Task: estimate the rev-vdW-DF2 result for Ni2PAsSe6 in Cm, monoclinic.
Answer: volume per atom 20.9 Å³ per atom

Task: estimate the PBE+D3(BJ) result for CaH2O2 in P-3m1 (-1.5% biaxial strain in the (0001) plane).
Answer: volume per atom 10.4 Å³ per atom
In experiments on unstrained CaH2O2 (P-3m1), the volume is 10.97 Å³/atom (298 K, diffraction).

Q: What does PBE+D3(BJ) give for ZrSn4Se10 in P-3m1, trigonal?
A: The volume per atom is 25.4 Å³ per atom.

Task: estimate the PBE result for Co3La2 in Cmce, orthorhombic (ε_[100] = +1%, uniaxial).
Answer: volume per atom 19.2 Å³ per atom
When unstrained Co3La2 (Cmce) is measured, the volume is 19.59 Å³/atom (diffraction).

Q: What does PET-OMat-S (machine-learned potential) give for CdCsF2I in Pmmm, orthorhombic (+1% (001) biaxial strain)?
A: The volume per atom is 28.2 Å³ per atom.

Q: What does PBE give for MoSi2C3 in Imm2?
A: The volume per atom is 11.4 Å³ per atom.

Q: What does GFN1-xTB (tight binding) give for NiCoSi4 in P4/mmm, tetragonal (ε_[100] = -1.6%, uniaxial)?
A: The volume per atom is 14.1 Å³ per atom.

Task: estimate the r2SCAN result for AgSnCu2 in P-6m2, hexagonal.
Answer: volume per atom 17.8 Å³ per atom

Q: What does PBEsol give for BFO in R3m, rhombohedral (under 8 GPa)?
A: The volume per atom is 10.9 Å³ per atom.
In experiments on BiFeO3 (R3c) at ambient pressure, the volume is 12.40 Å³/atom (10 K, diffraction).

Q: What does PBE give for V2In2O3S3 in C2, monoclinic (opposite spins on successive (010) layers)?
A: The volume per atom is 17.0 Å³ per atom.

Q: What does GFN1-xTB (tight binding) give for ordered Si0.5Ge0.5 in Cm, monoclinic?
A: The volume per atom is 23.1 Å³ per atom.

Q: What does PBE give for 2H delafossite CuInO2 (under 3 GPa)?
A: The volume per atom is 13.9 Å³ per atom.
Experimentally, CuInO2 (R-3m) at ambient pressure has a volume of 13.60 Å³/atom (diffraction).

Q: What does PET-OMat-S (machine-learned potential) give for KGeI3 in Pm-3m?
A: The volume per atom is 42.3 Å³ per atom.

Q: What does SevenNet-0 (machine-learned potential) give for ordered Mg0.25Zn0.75Se in R3m, rhombohedral?
A: The volume per atom is 24.4 Å³ per atom.

Q: What does PBE give for hexagonal silver nickelate in P63/mmc, hexagonal?
A: The volume per atom is 11.7 Å³ per atom.
Experimentally, AgNiO2 (R-3m) has a volume of 11.45 Å³/atom (diffraction).

Q: What does rev-vdW-DF2 give for Pb2Si3C3Sn2 in R3m, rhombohedral?
A: The volume per atom is 18.3 Å³ per atom.